DFT results

Q: What does r2SCAN+rVV10 give for CuO (space group P4/nmm)?
A: The mean atomic volume is 11.4 Å3/atom.
Experiment gives CuO (C2/c) a volume of 10.13 Å³/atom (diffraction).

Task: estimate the r2SCAN result for K2NiF4-type Ba2SnO4.
Answer: mean atomic volume 16.5 Å3/atom
In the lab, it shows a volume of 16.17 Å³/atom (diffraction).

Q: What does r2SCAN+rVV10 give for TiZrSnSe6 (space group P312)?
A: The mean atomic volume is 25.1 Å3/atom.

Task: estimate the MACE-MPA-0 (machine-learned potential) result for Co6PtPd (space group P4/mmm).
Answer: mean atomic volume 12.2 Å3/atom

Q: What does PET-OMAD-S (machine-learned potential) give for SrCaY4O8 (space group Amm2) ((001)-plane biaxial strain: +1.2%)?
A: The mean atomic volume is 14.4 Å3/atom.

Q: What does PBEsol give for Nb8Al (space group C2/m) (remark: doubtful: it relaxed to a cell whose proportions differ from the given one's by over 8%)?
A: The mean atomic volume is 17.3 Å3/atom.

Task: estimate the r2SCAN+rVV10+SOC result for ScOBr (space group Pmmn).
Answer: mean atomic volume 20.1 Å3/atom
When it is measured, the volume is 20.36 Å³/atom (293 K, diffraction).

Q: What does SevenNet-l3i5 (machine-learned potential) give for GaInCr2O8 (space group P-3m1)?
A: The mean atomic volume is 15.8 Å3/atom.

Task: estimate the PBEsol+D3(BJ) result for Mg3ZnS3Te (space group Pm).
Answer: mean atomic volume 23.7 Å3/atom

Task: estimate the PBEsol result for Fe3Al (space group Fm-3m) (+1.5% uniaxial strain along [110]).
Answer: mean atomic volume 11.4 Å3/atom

Task: estimate the r2SCAN result for Ca8Co (space group Fm-3m) (+0.75% uniaxial strain along [110]).
Answer: mean atomic volume 38.6 Å3/atom

Q: What does r2SCAN give for gamma-Nb4N3 (space group I4/mmm) (-0.75% uniaxial strain along [110])?
A: The mean atomic volume is 11.8 Å3/atom.